{"formula": "CoRu7", "sg": "Fm-3m, no. 225", "xc": "DFT-r2SCAN", "electronic DOS in a window of about ±0.2 eV centered on the Fermi energy [states/eV per atom]": 1.019}
{"formula": "Al3FeTiZr", "sg": "R3m, no. 160", "xc": "MVS", "net magnetization [μB/atom]": 0.66}
{"formula": "Y3ZnAl2", "sg": "P4/mmm", "xc": "DFT-HSE06", "calculated band gap [eV]": 0.00}
{"formula": "CdB2O4", "sg": "Cccm", "case": "-0.8% uniaxial strain along [100]", "xc": "PET-OMat-S (machine-learned potential)", "average volume per atom [A^3/atom]": 9.8}
{"formula": "scheelite-type yttrium orthovanadate", "sg": "I41/a, no. 88", "xc": "SOGGA", "average volume per atom [A^3/atom]": 11.6, "observed": "YVO4 (I41/amd): volume 13.28 Å³/atom (diffraction)"}
{"formula": "GaAlAg2O4", "sg": "P-3m1, no. 164", "case": "periodic 1/1 multilayer", "xc": "TASK", "electron band mass [m₀]": 0.46}
{"formula": "1T-platinum ditelluride", "case": "-0.5% strain applied along the [11-20] axis", "xc": "HSE12+SOC", "average volume per atom [A^3/atom]": 25.9, "observed": "unstrained PtTe2 (P-3m1): volume 24.43 Å³/atom (diffraction)"}
{"formula": "MoScN3", "sg": "Pmc21, no. 26", "xc": "DFT-PBEsol", "calculated minimum direct band gap [eV]": 1.292}
{"formula": "ordered Sn0.25Ge0.125Si0.625", "sg": "Cmm2, no. 35", "xc": "SCAN+rVV10", "average volume per atom [A^3/atom]": 23.4}
{"formula": "Al5Ti3", "sg": "Cmmm, no. 65", "xc": "DFT-r2SCAN", "electronic DOS in a window of about ±0.2 eV centered on the Fermi energy [states/eV per atom]": 0.634}
{"formula": "Cd3ZnSSe2Te", "sg": "Cm, no. 8", "case": "+1% strain applied along the [010] axis", "xc": "DFT-HSE06", "calculated minimum direct band gap [eV]": 1.400, "ΔE vs. the undeformed cell [meV atom⁻¹]": 0.437, "uniaxial normal stress (compression negative) [GPa]": 0.501}
{"formula": "In6NP4As", "sg": "R3, no. 146", "case": "(0001) in-plane biaxial strain of +2%", "xc": "r2SCAN0", "remark": "doubtful", "calculated minimum direct band gap [eV]": 1.161}
{"formula": "SnPdF6", "sg": "R-3, no. 148", "case": "ε_biax = +1.5% in the (0001) plane, all other strains zero", "xc": "DFT-r2SCAN", "remark": "without LO-TO splitting", "highest-frequency Γ mode without LO–TO splitting [cm^-1]": 551}
{"formula": "Pt4Nb", "sg": "I4/m, no. 87", "xc": "DFT-PBEsol", "elastic constant C33 [GPa]": 387.6, "elastic constant C44 [GPa]": 136.6, "Voigt-Reuss-Hill Poisson ratio ν_VRH": 0.333, "polycrystalline P-wave velocity [km s⁻¹]": 4.714, "polycrystalline shear wave velocity [km s⁻¹]": 2.360, "elastic Debye temperature θ_D [K]": 317.3}
{"formula": "Sn2Pb2In4K3Rb", "sg": "I4mm, no. 107", "xc": "DFT-PBEsol", "largest normal-mode wavenumber at the simulation cell's Brillouin-zone center [cm^-1]": 136.6, "energy of mixing ΔE_mix (reference states: Rb2In2PbSn and K2In2PbSn, both in space group P4mm) [meV atom⁻¹]": 1.056}
{"formula": "ordered Cd0.25Zn0.75Te", "sg": "Amm2, no. 38", "xc": "DFT-HSE06", "calculated band gap [eV]": 1.87}
{"formula": "GePb2Te3", "sg": "P-3m1, no. 164", "case": "pressure: 2 GPa", "xc": "DFT-HSE06", "average volume per atom [A^3/atom]": 30.5}
{"formula": "silver nitrate", "sg": "R-3c, no. 167", "xc": "DFT-r2SCAN", "average volume per atom [A^3/atom]": 13.1, "observed": "AgNO3 (Pbca): volume 12.97 Å³/atom (diffraction)"}
{"formula": "Ga5CoHf", "sg": "P4/mmm, no. 123", "xc": "DFT-r2SCAN", "phonon-limited basal-plane resistivity at 300 K [μΩ-cm]": 12.65, "c-axis electron-phonon resistivity at 300 K [μΩ-cm]": 37.52, "electron-phonon mass enhancement parameter λ": 0.377, "mean free path l_e of conduction electrons at 300 K [nm]": 8.627}
{"formula": "GaInCr2O8", "sg": "Imm2, no. 44", "xc": "HISS", "net magnetization [μB/atom]": 0.17}
{"formula": "Ti3Mg2", "sg": "R-3m", "xc": "LDA+SOC", "electronic DOS in a window of about ±0.2 eV centered on the Fermi energy [states/eV per atom]": 1.563, "maximum site-projected spin moment [μ_B]": 0.639, "magnitude of the largest atomic orbital magnetic moment [μ_B]": 0.013}
{"formula": "YCu4In", "sg": "F-43m", "xc": "DFT-r2SCAN", "remark": "without LO-TO splitting", "highest-frequency Γ mode without LO–TO splitting [cm^-1]": 259}
{"formula": "Ga2Au2Ba", "sg": "I4/mmm, no. 139", "case": "+2.25% strain applied along the [001] axis", "xc": "DFT-PBEsol", "average volume per atom [A^3/atom]": 22.5}
{"formula": "CdPb4TeSe4", "sg": "I4/m, no. 87", "xc": "DFT-PBEsol", "remark": "doubtful: the cell and its end members may not have kept one structure", "energy of mixing ΔE_mix (reference states: Pb4CdTe5 and Pb4CdSe5, both in space group I4/m) [meV atom⁻¹]": 10.10}